Calculated properties

Crystal, Space group, Case, Theory, Remark, Result, experiment
chlorargyrite (silver monochloride), -, -, vdW-DF2, -, formation energy -0.72 eV/atom, formation enthalpy -127 kJ/mol (298.15 K)
orthorhombic iron disilicide, -, -, revPBE, -, formation energy -0.40 eV/atom, "formation enthalpy -19.4 kcal/mol (β-lebeauite, 298 K)"
dithallium trioxide, "Ia3̄, cubic", -, vdW-DF2, -, formation energy -0.76 eV/atom, "formation enthalpy -390 kJ/mol (298 K, Kubaschewski thermochemical tables)"
potassium lead chloride, "P2₁/c, monoclinic", -, revPBE, the highest of several in any direction, LO phonon at Γ 214 cm⁻¹, -
NaCl-type lanthanum mononitride, -, -, PBE0, -, Debye temperature 420 K, "Debye temperature 300 K (B1, calorimetric, computed per mole of metal atoms, not per mole of all atoms, low-temperature specific heat)"
BaSn5, P6/mmm, -, r²SCAN, -, volume 30.5 Å³/atom, -
LaNi, "Cmcm, orthorhombic", -, PBE0, -, lattice constant a 3.796 Å; lattice constant b 11.016 Å; lattice constant c 4.391 Å, "a = 3.907, b = 10.81, c = 4.396 Å (on the paper's own axes)"
wolframite-type magnesium wolframate, -, -, LAK, -, isotropic shear modulus 62.9 GPa; isotropic Young's modulus 166 GPa; isotropic Poisson's ratio 0.319; elastic constant C11 239 GPa; elastic constant C12 102 GPa; elastic constant C13 105 GPa, -
xenotime yttrium(III) phosphate, -, -, HSE06+D3, the highest of several in any direction, LO phonon at Γ 1218 cm⁻¹, -
chalcopyrite zinc tin diphosphide, -, -, vdW-DF3-opt2, without LO-TO splitting, highest zone-center phonon 344 cm-1, -
Ba₅(BO₃)₃F, "Pnma, orthorhombic", -, DFT-LDA, -, lattice constant a 7.477 Å; lattice constant b 14.458 Å; lattice constant c 10.126 Å, "a = 7.608, b = 14.83, c = 10.287 Å (orthorhombic, Sr5(BO3)3F type, Pnma setting, X-ray diffraction, on the paper's own axes)"
A15 triniobium aluminide, -, -, r2SCAN-L, -, magnetic moment 0.00 μB/atom, -
filled skutterudite CeOs₄P₁₂, -, -, "PBEsol, at 300 K with vibrations, on the crystal relaxed again in that", -, volume 15.4 Å³/atom, -
CsCuZrS₃, "Cmcm, orthorhombic", single point on the r2SCAN geometry, TASK, -, calculated least direct gap 1.25 eV, band gap 1.42 eV (diffuse reflectance)
Ni2P, P-62m, -, r2SCAN+D3, -, formation energy -0.53 eV/atom, "formation enthalpy -184.9 kJ/mol (hexagonal, 298 K)"
fergusonite lanthanum orthoniobate, -, -, B3LYP, "of the electrons alone, at long wavelengths", refractive index 2.00; birefringence 0.0485, "refractive index 2.187 (fergusonite, single crystal, greatest principal value)"